Computed values

MgZnGe2Sb4 (I-4) by MACE-MPA-0 (machine-learned potential) (remark: without LO-TO splitting) -> highest zone-center phonon 246 cm-1
TiCo2Hg (Fm-3m), on the lattice of TiCo2Sn by r2SCAN meta-GGA (remark: doubtful) -> elastic constant C12 129.4 GPa, elastic constant C44 95.33 GPa, largest spin moment on one atom 1.504 μB, Poisson's ratio (Hill average) 0.317, longitudinal speed of sound in a polycrystal 4.659 km/s, transverse speed of sound in a polycrystal 2.413 km/s
Li2MnV3O8 (R3m) by DFT (PBE) -> lattice constant a 5.795 Å, lattice constant c 14.81 Å, density 4.044 g/cm³, mean distance to the nearest neighbour 1.947 Å, shortest distance from Li to its first shell of neighbours 1.924 Å, longest distance from Li to its first shell of neighbours 2.109 Å
WMo2N3 (P-6m2), -2% biaxial strain in the (11-20) plane by r2SCAN meta-GGA (remark: doubtful) -> energy relative to the unstrained cell 20.64 meV/atom
SiO2 (C2/c) by PET-MAD-S 1.6 (machine-learned potential) -> volume 14.4 Å³/atom [measured: volume = 17.22 Å³/atom (diffraction)]
ZrTiS3Se (P3m1), +2% uniaxial strain along [11-20] by r2SCAN+D3(BJ) -> mean transverse strain -0.392 %
La2OSe2 (P21/c) by DFT (PBEsol) -> volume 23.8 Å³/atom
Bi3AsSe6, ultrathin sheet by DFT (PBE) (remark: doubtful) -> ionization potential 5.77 eV
Mo2PtAg (Pmm2), -1% uniaxial strain along [001] by DFT (PBE) -> density of states within about 0.2 eV of the Fermi level 0.636 states/eV per atom, mean Fermi velocity 3.608 10⁵ m/s, energy relative to the unstrained cell 1.457 meV/atom, uniaxial stress, positive in tension -2.936 GPa
Se (P3121), +2% biaxial strain in the (0001) plane by PBE+D3(BJ) -> volume 25.2 Å³/atom [measured: unstrained Se (P3221): volume = 27.10 Å³/atom (diffraction)]
CoPt2Ni (Cmmm), +1.5% biaxial strain in the (100) plane, other dimensions held by EAM (force field) (remark: not the ground state) -> energy relative to the unstrained cell 8.504 meV/atom, mean in-plane stress, positive in tension 6.942 GPa
PtPdNi2Si4 (Pm) by r2SCAN meta-GGA (remark: doubtful: it includes the strain energy of another functional's geometry) -> formation energy -0.53 eV/atom
LaLuO3 (P3m1) by GW (G0W0@PBE) (remark: doubtful: the result may have an error that comes from the set-up or the analysis) -> calculated band gap 4.71 eV [measured: LaLuO3 (Pnma): optical gap = 5.6 eV (at an unstated temperature, on a single crystal)]
CdCoBr4, sheet, +2% biaxial strain in its plane by DFT (PBE) -> electron affinity 5.73 eV
WPCl (P-6m2) by rev-vdW-DF2 -> volume 17.5 Å³/atom
Si5Ge2Sn3 (R3m), -4.5% biaxial strain in the (0001) plane by DFT (PBEsol) -> volume 23.2 Å³/atom